Simulation summary

Si8TaW3 (space group Cmmm, #65)
functional: DFT (PBEsol)
remark: doubtful: the k-mesh, or the interpolation on it, may be too coarse
density of states within about 0.4 eV of the Fermi energy: 0.233 states/eV per atom

α-germanium monosulfide
functional: PBE0@PBE
calculated smallest valence-to-conduction band gap at the same k-point: 2.494 eV
measured: smallest direct gap 1.7 eV (single crystal, 20 K, photoreflectance)

YScAl2N4 (space group C2/m)
functional: DFT (PBEsol)
volume per atom: 11 A^3/atom

Ta2O5 (space group I4/mmm)
functional: DFT-LDA
lowest Γ-point phonon frequency excluding acoustic modes (imaginary reported as negative): -180.5 cm-1
average ε∞: 4.216
measured: Ta2O5 (phase not stated): electronic permittivity 4.84 (refractive index squared)